Computed values

CuLiO (Cmme) / DFT (PBE) / V/N: 13 Å³/atom [observed: CuLiO (I4/mmm): volume = 11.50 Å³/atom (diffraction)]
Ga2Al3BSb6 (P3m1) / PET-OMAD-S (machine-learned potential) / V/N: 27 Å³/atom
Sc2Ti2O7 (C2/m) / vdW-DF2 / V/N: 14 Å³/atom
Mo₂TaW₃ (Cm), -1% uniaxial strain along [010] / DFT (PBEsol) / V/N: 16 Å³/atom
YScAl2O6 (P-3m1), +2.4% biaxial strain in the (10-10) plane / r2SCAN meta-GGA / V/N: 11 Å³/atom
GaHgSSe (P6̄m2) / DFT-LDA (remark: doubtful: it relaxed to a cell whose proportions differ from the given one's by over 8%) / V/N: 25 Å³/atom
Ga₂GeO₇Si (Cm) / DFT-LDA (remark: doubtful: it relaxed to a cell whose proportions differ from the given one's by over 8%) / V/N: 11 Å³/atom
ordered Ga₀.₅Al₀.₅P₀.₅Sb₀.₅ (Pmm2) / DFT (PBE) / V/N: 25 Å³/atom